Calculated properties

Formula & Symmetry & System & experimental value & Functional & Remark & Result \\
\hline
tetragonal CuLi2S2 & P-4m2 & P-4m2 order with 100% unlike pairs & - & PBE+D3(BJ) & - & mean density of states in a window of roughly ±0.4 eV centred on E_F 0.606 states/eV per atom \\
monoclinic Fe3Ru3Lu2Si4 & P2/m & on the lattice of La2Ru3Fe3Si4 & - & revPBE+U & - & mean density of states in a window of roughly ±0.4 eV centred on E_F 0.772 states/eV per atom; degree of spin polarisation around E_F -39.39 %; max. atomic spin moment m_s 1.625 μB \\
monoclinic Al2ZnNi2Fe & Pm & -1% uniaxial strain along [001] & - & GGA-PBE & - & mean density of states in a window of roughly ±0.4 eV centred on E_F 0.601 states/eV per atom; degree of spin polarisation around E_F -12.61 %; max. atomic spin moment m_s 0.750 μB; strain energy E_s 0.619 meV atom⁻¹; uniaxial stress (+ tensile, − compressive) -1.705 GPa \\
rhombohedral Sb & - & started as R-3m & - & r2SCAN+D3(BJ) & doubtful & mean density of states in a window of roughly ±0.4 eV centred on E_F 0.179 states/eV per atom \\
orthorhombic ordered TiSi0.875Ge0.125 & Fmmm & - & - & r²SCAN & - & mean density of states in a window of roughly ±0.4 eV centred on E_F 0.539 states/eV per atom \\
orthorhombic NbZrN2 & Amm2 & - & - & GGA-PBEsol & - & mean density of states in a window of roughly ±0.4 eV centred on E_F 0.378 states/eV per atom; relative energy E_rel (reference: Pmma ordering) -19.76 meV atom⁻¹ \\
cubic GaMn & Pm-3m & - & - & LDA & not the ground state & mean density of states in a window of roughly ±0.4 eV centred on E_F 1.420 states/eV per atom; max. atomic spin moment m_s 2.753 μB \\
4H-RuBaO3 & P63/mmc & - & - & GGA-PBE & doubtful & mean density of states in a window of roughly ±0.4 eV centred on E_F 0.638 states/eV per atom \\
orthorhombic ZrHfGe2Se8 & Pmm2 & at 7.5 GPa & - & GGA-PBEsol & - & mean density of states in a window of roughly ±0.4 eV centred on E_F 0.388 states/eV per atom \\
rhombohedral Cu7Mo6 & R-3m & +3% biaxial strain in the (0001) plane & - & SCAN & - & mean density of states in a window of roughly ±0.4 eV centred on E_F 0.743 states/eV per atom \\
orthorhombic Zr3Hf2Ti3Si8 & Pmm2 & - & - & r²SCAN & - & mean density of states in a window of roughly ±0.4 eV centred on E_F 0.481 states/eV per atom \\
orthorhombic InB5P6 & Amm2 & - & - & optB88-vdW & - & mean density of states in a window of roughly ±0.4 eV centred on E_F 0.097 states/eV per atom \\
trigonal Fe8NbHf3 & P3m1 & - & - & SCAN & - & mean density of states in a window of roughly ±0.4 eV centred on E_F 0.664 states/eV per atom; degree of spin polarisation around E_F -7.31 %; max. atomic spin moment m_s 2.397 μB \\
monoclinic Pt2CoRuSi8 & P2/m & - & - & LDA & - & mean density of states in a window of roughly ±0.4 eV centred on E_F 0.272 states/eV per atom \\
PbSi2Ge3 & C222 & +3% biaxial strain in the (010) plane & - & GGA-PBEsol & - & mean density of states in a window of roughly ±0.4 eV centred on E_F 0.118 states/eV per atom \\
hexagonal Mo3ReS8 & P-6m2 & - & - & GFN1-xTB (tight binding) & doubtful: it relaxed to a cell whose proportions differ from the given one's by over 8% & mean density of states in a window of roughly ±0.4 eV centred on E_F 0.198 states/eV per atom; arithmetic mean of the Voigt and Reuss shear moduli 18.77 GPa; VRH-averaged elastic modulus E 50.40 GPa; elastic stiffness coefficient c11 134.4 GPa; elastic stiffness coefficient c12 60.89 GPa; elastic stiffness coefficient c13 11.76 GPa \\
monoclinic CrPdO2 & C2/m & - & CrPdO2 (R-3m): ordered moment = 2.2 μB (for Cr, at 2 K, by neutron diffraction, on a single crystal) & SCAN & - & mean density of states in a window of roughly ±0.4 eV centred on E_F 0.153 states/eV per atom; max. atomic spin moment m_s 2.768 μB \\
CsW2O6 & Fd-3m & -1% biaxial strain in the (001) plane & - & PW91 & - & mean density of states in a window of roughly ±0.4 eV centred on E_F 0.505 states/eV per atom \\
rhombohedral Al & R-3m & - & - & GGA-PBEsol & - & mean density of states in a window of roughly ±0.4 eV centred on E_F 0.250 states/eV per atom \\
tetragonal MoRe3O12 & I4mm & at 6 GPa & - & r2SCAN+rVV10 & doubtful & mean density of states in a window of roughly ±0.4 eV centred on E_F 0.181 states/eV per atom \\
monoclinic Hf3C2N & C2/m & +2.25% biaxial strain in the (010) plane & - & GGA-PBE & - & mean density of states in a window of roughly ±0.4 eV centred on E_F 0.201 states/eV per atom \\
rhombohedral NbZrHf2O8 & R3m & on the lattice of Hf2ZrGeO8 & - & GGA-PBE & doubtful & mean density of states in a window of roughly ±0.4 eV centred on E_F 0.326 states/eV per atom \\
monoclinic Ti3HfGe4Si4 & C2 & - & - & GGA-PBE & - & mean density of states in a window of roughly ±0.4 eV centred on E_F 0.362 states/eV per atom \\
hexagonal Co3GaNb2 & P63/mmc & - & - & rSCAN & - & mean density of states in a window of roughly ±0.4 eV centred on E_F 1.190 states/eV per atom \\